Crystal  Space group  System  experiment  Theory  Remark  Result
Cu2NiSn  P21/m  -  -  SevenNet-0 (machine-learned potential)  -  Hill-averaged shear modulus GH 20.31 GPa; Young's modulus E in the Hill approximation 57.87 GPa; isotropic Poisson ratio (VRH) 0.424; vL (polycrystal) 4.104 km/s; aggregate shear-wave velocity VS 1.487 km/s; elastic-constant Debye temperature TD 209.8 K
SnSSe  P21/m  Al substituting for Sn, 12.5% Al  SnSSe (alloy, P-3m1): band gap = 1.59 eV (nanostructure, diffuse reflectance)  PBEsol+D3(BJ)  -  computed maximum gap around the Fermi energy 0.656 eV; computed energy gap between occupied and unoccupied states 0.000 eV
PdZnAl4 intermetallic  I422  -  -  PET-OMat-S (machine-learned potential)  without LO-TO splitting  highest phonon wavenumber at q = 0 (without LO–TO splitting) 300 cm⁻¹
Sr2Cu3O5  Immm  -  -  MACE-MPA-0 (machine-learned potential)  -  formation enthalpy -1.58 eV/atom
wurtzite InSb  -  (11-20) facet, 4.7 Å film  InSb (cubic, F-43m): electron affinity = 4.59 eV  r2SCAN meta-GGA  -  EA 3.61 eV
HfReSi  P31m  neutral Hf vacancy, 27-atom cell, from the pure elements  -  r2SCAN meta-GGA  -  defect formation enthalpy ΔHf 5.49 eV
ordered Mg0.75Zn0.25O  P3m1  (11-20) facet, 4.9 Å film  -  HSE06@PBE  -  computed Eg 3.90 eV
ordered Na0.75Li0.25NbO3  R3  -  -  DFT (PBEsol)  -  effective mass of electrons 1.02 m_e
willemite-II N4Si3  I-43d  Al_Si center, 16.7% Al  -  DFT (PBE)  -  net spin magnetic moment per cell 1 μB; largest on-site spin moment 0.055 μB
ReFe3  P63/mmc  (0001) surface, 8.1 Å film  -  DFT (PBEsol)  doubtful: it includes the strain energy of another functional's geometry  E_surf 3.54 J/m^2
CsI  -  (001) film, about 12 Å thick, with Ag for the outermost Cs  -  rSCAN  -  valence band maximum below the vacuum level 6.72 eV
wolframite-type NiO4W  -  -  -  revPBE  -  magnetization M 0.33 μB per atom
ordered Mg0.5Cd0.25Zn0.25O  Amm2  (010) facet, 12.0 Å film  -  DFT (PBE)  -  E_surf 0.90 J/m^2
CN2Ta2Ti  Pm  -  -  r2SCAN meta-GGA  -  unit-cell parameter a 5.082 Å; lattice parameter b 2.904 Å; unit cell dimension c 5.250 Å; angle β between the conventional lattice vectors a and c 118.9 °
vacancy-ordered double perovskite Cl6Cs2Hf  -  Se_Cl center, 1 in 24  -  HSE06 hybrid DFT  -  net spin magnetic moment per cell 1 μB; largest on-site spin moment 0.518 μB
cubic diamond (C)  -  (111) facet, 12.3 Å film, hydrogen-capped  bulk C (diamond, Fd-3m): smallest direct gap = 7.3 eV (Γ25'v to Γ15c)  DFT (PBE)  doubtful  computed direct gap Eg,dir 3.585 eV
3C-CSi  F-43m  neutral C_i center, 54-atom cell  -  PBE+D3  -  largest on-site spin moment 0.000 μB
AlNO4  P21  (100) facet, 11.6 Å film  -  DFT (PBEsol)  -  mean NN distance 1.408 Å; film thickness (nucleus to nucleus) 12.40 Å; smallest interatomic separation 1.190 Å
InAuPdSn  P3m1  (11-20) surface, 4.2 Å film  -  DFT (PBEsol)  -  mean NN distance 2.685 Å; film thickness (nucleus to nucleus) 3.092 Å; smallest interatomic separation 2.660 Å
rock-salt LaSb  -  -  formation enthalpy = -261.1 kJ/mol (300 K, direct-reaction isoperibol calorimetry)  DFT (PBEsol)  -  formation enthalpy -1.25 eV/atom
MgAg2 intermetallic  C2/m  neutral Va_Mg center, 36-atom cell  -  DFT (PBE)  -  average nearest-neighbor outward relaxation at the defect site -0.035 Å; maximum atomic displacement in the host lattice 0.115 Å
lithium silver chloride (LiAgCl2)  C2/m  Cd_Li center, 1 in 8  -  DFT (PBE)  -  energy of substitution 3.09 eV
bcc Fe  Im-3m  (110) surface, 9.9 Å film  work function = 5.05 eV (bcc, single crystal, (110) face)  DFT (PBE)  -  work function Φ 4.82 eV
cuprite (Cu2O)  -  (111) facet, 12.2 Å film  -  r2SCAN meta-GGA  -  mean NN distance 1.840 Å; film thickness (nucleus to nucleus) 11.12 Å; smallest interatomic separation 1.815 Å
CoPd2Ni intermetallic  Pmm2  (110) facet, 8.5 Å film  -  r2SCAN meta-GGA  -  mean density of states in a window of roughly ±0.2 eV centred on EF 0.929 states/eV per atom; spin polarisation of the electronic states near the Fermi level -70.25 %; largest on-site spin moment 2.223 μB
AsIn6P3Sb2  Cm  (010) facet, 6.5 Å film  -  DFT (PBEsol)  -  mean NN distance 2.593 Å; film thickness (nucleus to nucleus) 5.186 Å; smallest interatomic separation 2.516 Å
ordered BiSbTe2.5Se0.5  Cm  2D form, 1 layer  -  PBE+D3(BJ)  -  cleavage energy 0.44 J/m^2
NiCuAl2 intermetallic  P4/mmm  -  -  DFT (PBEsol)  doubtful: it includes the strain energy of another functional's geometry  formation enthalpy -0.46 eV/atom
TaMoN2  P3  neutral Ta vacancy (6-fold site), 36-atom cell, from the pure elements  -  PET-OMAD-S (machine-learned potential)  -  defect formation enthalpy ΔHf 2.25 eV
face-centered cubic Pd  -  (111) facet, 17.9 Å film  Pd (fcc, Fm-3m): mean surface energy = 2.1 J/m²  WC  doubtful: it includes the strain energy of another functional's geometry  E_surf 1.62 J/m^2
4H-Ge  P63/mmc  (10-10) surface, 6.9 Å film, hydrogen-capped  -  DFT (PBEsol)  -  EA 3.56 eV
corundum-type In2O3  R-3c  (0001) facet, 7.3 Å film  In2O3 (Ia-3): electron affinity = 4.45 eV  revPBE+D3(BJ)  -  EA 4.78 eV